First-principles data

trigonal HgSiNP (space group P3m1, No. 156) by PET-OMat-S (machine-learned potential) (remark: without LO-TO splitting) → top zone-centre optical mode 921 1/cm
rhombohedral lanthanum aluminum hydride LaAlH₆ (space group R3̄m, No. 166), biaxially strained by +0.5% in the (0001) plane by MACE-MPA-0+D3(BJ) (machine-learned potential) (remark: without LO-TO splitting) → top zone-centre optical mode 1646 1/cm
monoclinic hafnium(IV) sulfide (space group P2₁/c, No. 14) by PET-MAD-S 1.6 (machine-learned potential) (remark: without LO-TO splitting) → top zone-centre optical mode 414 1/cm; vs measured: HfS2 (1T, P-3m1): highest zone-centre phonon 340.2 cm⁻¹ (300 K, Raman scattering)
orthorhombic HfZrWNb₂N₅ (space group Imm2, No. 44) by SevenNet-l3i5 (machine-learned potential) (remark: without LO-TO splitting) → top zone-centre optical mode 531 1/cm
rhombohedral Y₂Te₂S (space group R3̄m, No. 166), in the Bi₂Te₂S lattice by PBE+D3(BJ) (remark: without LO-TO splitting) → top zone-centre optical mode 224 1/cm
cubic Co-Al compound CoAl₃ (space group Pm3̄m, No. 221), -1.5% strain applied along the [111] axis by CHGNet 0.3.0 (machine-learned potential) (remark: without LO-TO splitting) → top zone-centre optical mode 351 1/cm
rhombohedral copper iron zirconium oxide CuFeZr₂O₆ (space group R3, No. 146) by MACE-MPA-0 (machine-learned potential) (remark: without LO-TO splitting) → top zone-centre optical mode 599 1/cm
orthorhombic titanium orthosilicate (space group Cmmm, No. 65), biaxially strained by -2.25% in the (010) plane by PBE (remark: without LO-TO splitting) → top zone-centre optical mode 878 1/cm